Calculations on CdPbSe₂ [R3m, #160] (under an applied pressure of 4 GPa) with PET-MAD-S 1.6 (machine-learned potential) yield a cell volume per atom of 30.6 Å3/atom. Calculations on hexagonal-diamond germanium (+4.5% [11̄00]/[0001] shear strain) with GFN1-xTB (tight binding) yield a theoretical energy gap of 0.00 eV. Calculations on copper(I) gallium oxide [Cmc2₁, #36] (uniaxial strain ∥ [001]: +0.8%) with rev-vdW-DF2 (remark: doubtful) yield a density of states N(E) averaged over approximately EF ± 0.2 eV of 0.152 states/eV per atom. Calculations on WTiO₅ [Pmn2₁, #31] with r²SCAN yield a cell volume per atom of 13.2 Å3/atom. With PBEsol+D3(BJ), we obtain for In3GaP4 [P-43m] a theoretical energy gap of 0.74 eV. Measurements on In0.75Ga0.25P (P63mc) find a band gap of 1.6 eV (nanostructure, 10 K, photoluminescence assigned to band-to-band emission). Calculations on a 2D form of ordered W₀.₅Mo₀.₅S₂ with revPBE yield an E_vac − E_VBM of 5.72 eV. Calculations on GaYO₃ [C2/m, #12] with MACE-MPA-0+D3(BJ) (machine-learned potential) yield a bulk elastic modulus of 129 GPa. With SevenNet-0+D3(BJ) (machine-learned potential), we obtain for ordered Hf₀.₂₅Zr₀.₇₅S₂ [I4̄2m, #121] a lowest optical phonon frequency at Γ (imaginary shown as negative) of 59.43 cm^-1. With GLLB-SC, we obtain for rock-salt silver(I) chloride ((111) plane strained biaxially by -2%) a theoretical energy gap of 2.34 eV. Experimentally, unstrained AgCl (rock-salt, Fm-3m) has a band gap of 3.2 eV (300 K, indirect). Calculations on W₃TiC₂N₂ [P3m1, #156] with PET-OMAD-S (machine-learned potential) yield a stiffness matrix element C44 of 179.0 GPa, a ν_VRH of 0.245, a longitudinal wave velocity of the polycrystalline aggregate of 6.644 km/s, a vt (polycrystal) of 3.859 km/s and an elastic-constant Debye temperature TD of 589.5 K. With PBE+D3, we obtain for GaZn₂AgO₄ [P2/m, #10] (under an applied pressure of 2 GPa) a conduction-band effective mass of 0.35 m_e. Calculations on HgMg3S2Se2 [P3m1] with GGA-PBEsol yield an enthalpy of formation of -1.01 eV/atom. Calculations on Fe₂SrP₄O₁₄ [P1̄, #2] (non-spin-polarized) with PBE+U (remark: doubtful: it includes the strain energy of another functional's geometry) yield a relative energy vs. the run started from ferromagnetic order of 3286 meV per Fe atom. Calculations on SnPbSeTe [P4/mmm, #123] ((001) plane strained biaxially by +3%) with MACE-MPA-0 (machine-learned potential) yield a total energy per atom referenced to zero strain of 16.24 meV per atom and an avg. in-plane stress (+ = tension) of 2.539 GPa. Calculations on orthorhombic Ca₃NAs ((010) plane strained biaxially by +1.5%) with PET-MAD-S 1.6 (machine-learned potential) yield a cell volume per atom of 21.8 Å3/atom. Measurements on unstrained Ca3NAs (Pnma) find a volume of 21.59 Å³/atom (diffraction). Calculations on In₂AgAu₆Pd [P3m1, #156] (under an applied pressure of 4 GPa) with vdW-DF2 (remark: doubtful) yield a density of states N(E) averaged over approximately EF ± 0.2 eV of 0.323 states/eV per atom.